First-principles data

crystal & symmetry & case & method & remark & result & measured \\
\hline
AlC$_4$Hf$_6$Si & No. 187 & - & PET-MAD-S 1.6 (machine-learned potential) & - & lowest optical phonon at the zone centre (negative if imaginary) 44.67 cm⁻¹ & - \\
FeS$_4$Ti$_2$ & No. 12 & (001) in-plane biaxial strain of +3% & SCAN & doubtful: the average over energy may be far from the value at the Fermi level itself, and can even change the other way & density of states within about 0.2 eV of the Fermi level 0.538 states/eV per atom & - \\
GaP & P63/mmc & at 3 GPa & GFN1-xTB (tight binding) & - & volume 24.9 Å³/atom & GaP (F-43m) at ambient pressure: volume 20.24 Å³/atom (diffraction) \\
ZrSi7C8 & Pm & - & TPSS & - & theoretical smallest direct gap 1.677 eV & - \\
ZnHfF6 & Fm-3m & -2.4% biaxial strain in the (110) plane & GGA-PBEsol & - & energy relative to the unstrained cell 8.017 meV/atom; mean in-plane stress, positive in tension -3.451 GPa & - \\
ordered Cd$_{0.5}$Zn$_{0.5}$Sn$_{0.5}$Ge$_{0.5}$O$_3$ & No. 146 & under +5.4% shear between [0001] and [1$\bar{1}$00] & GGA-PBEsol & - & theoretical band gap 1.45 eV & - \\
WReS₄ & P6̄m2 & at 3 GPa & PW91 & - & net magnetic moment 0.00 μB/atom & - \\
InAl2Sb3 & P1 & +3% uniaxial strain along [001] & PBE+D3(BJ) & - & theoretical smallest direct gap 0.597 eV & - \\
Cr$_6$N$_2$PdRu & No. 123 & - & GGA-PBE & - & volume 11.3 Å³/atom & - \\
Br$_6$Cs$_2$PbZn & No. 25 & pressure: 1 GPa & r²SCAN & - & volume 35.4 Å³/atom & - \\
PbPd3Te4 & Pmmm & - & MACE-MPA-0 (machine-learned potential) & doubtful: it relaxed to a cell whose proportions differ from the given one's by over 8% & formation energy -0.25 eV/atom & - \\
S$_6$Sn$_2$V & No. 164 & (0001) in-plane biaxial strain of -1% & PBE+D3(BJ) & - & volume 20.4 Å³/atom & - \\